Simulation summary

DD-r2SCANH run on MgCd2AsClI2 (space group Pm) finished: calculated minimum direct energy gap = 2.569 eV
HSE06 run on beta-Si₃N₄ (space group P6₃/m), -2.25% [112̄0] uniaxial strain, lateral dimensions fixed finished: calculated minimum direct energy gap = 5.998 eV [measured: unstrained Si3N4 (cubic spinel, Fd-3m): band gap = 4.8 eV (powder, soft X-ray absorption and emission spectroscopy)]
HSE06 run on CaWO4 (space group P2/c) finished: calculated minimum direct energy gap = 5.105 eV
r2SCAN50+SOC run on CaSnO₃ (space group Imma) finished: calculated minimum direct energy gap = 7.470 eV
HSE12 run on GeSiC (space group Imm2), +1.5% uniaxial strain along [100] finished: calculated minimum direct energy gap = 0.707 eV, E_strained − E_unstrained = 2.840 meV atom⁻¹, uniaxial stress (tension positive) = 4.256 GPa
MN15-L run on Mg₃Zn₃S₅Se (space group P3m1) finished: calculated minimum direct energy gap = 2.607 eV
HSE06 run on Ba₃As₂P₄N₈O₆ (space group P1̄), +1.2% [001] uniaxial strain finished: calculated minimum direct energy gap = 5.309 eV, E_strained − E_unstrained = 0.945 meV atom⁻¹, uniaxial stress (tension positive) = 1.835 GPa
HSE06 run on ScVO₄ (space group P2/c), at 3 gigapascals finished: calculated minimum direct energy gap = 3.576 eV [measured: ScVO4 (I41/amd) at ambient pressure: optical gap = 3.49 eV (77 K, lowest band of the luminescence excitation spectrum)]